crystal; symmetry; system; method; remark; net magnetic moment [μB per atom]; expt.
RbCr3F10; No. 51; -; PBE+U; -; 0.00; -
CsNiCl3; No. 194; -; r2SCANh; -; 0.40; -
In2MnFeO6; No. 187; (0001) biaxial strain, ε = +1.5%; DFT-PBEsol; -; 0.86; -
VSn2S6; No. 164; -1.5% uniaxial strain parallel to [0001]; rev-vdW-DF2; -; 0.11; -
Ru3Co; No. 25; -; WC; -; 0.10; -
GdPd3; No. 221; under biaxial strain of +1.6% in the (110) plane, other dimensions fixed; DFT-r2SCAN; -; 1.81; unstrained GdPd3 (cubic AuCu3 type, Pm-3m): saturation moment per atom = 1.75 μB (1.8 K, isothermal magnetisation)
Fe2PtNi5; No. 47; -; rev-vdW-DF2; -; 1.18; -
AgCuCoGe; F-43m; at 10 GPa; DFT-PBE; doubtful; 0.12; -
MnFeNi6; No. 123; -; DFT-PBEsol; -; 1.23; -
Hf2Co12P7; P-6; -; DFT-PBEsol; -; 0.19; -
ZrTa2Fe; No. 123; -; DFT-PBE; -; 0.16; -
FeCoPtNi; No. 47; -1% uniaxial strain parallel to [010]; DFT (LDA); -; 1.33; unstrained Fe0.25Co0.25Ni0.25Pt0.25 (alloy, Fm-3m): saturation moment per atom = 1.464 μB (magnetization isotherm at 50 K)
MnTe2; No. 205; -; DFT (LDA); -; 0.35; -
Pb2FeNbO6; No. 225; ferromagnetic; PBEsol+U; -; 0.50; -
SrMnB3O7; No. 67; -; DFT-r2SCAN; -; 0.33; -
NiHI; No. 194; in the VHI lattice; DFT-PBE; -; 0.00; -
V2TaCrC4; No. 12; -; DFT-PBE; -; 0.15; -
FeNi; No. 123; in the FePd lattice; DFT-PBEsol; -; 1.74; unstrained Fe0.5Ni0.5 (alloy, Fm-3m): saturation moment per atom = 1.56 μB (single crystal, 300 K, disordered, volume magnetization)
C1b MnCoSb; -; -; DFT-PBEsol; -; 1.08; saturation moment per atom = 1.4 μB (C1b)
FeCoB2; No. 31; under biaxial strain of +1.5% in the (001) plane, other dimensions fixed; DFT-PBE; -; 0.29; -
FeCo2NiB2; No. 8; -; LAK; -; 1.05; -
RuFeNiAl; F-43m; -; DFT (LDA); -; 0.98; -
NiCo2AgAl2; No. 115; in the NiCo2CuAl2 lattice; DFT-PBEsol; -; 0.49; -
CaMnBi2; No. 129; under biaxial strain of -3% in the (110) plane, other dimensions fixed; DFT-PBEsol; -; 0.00; -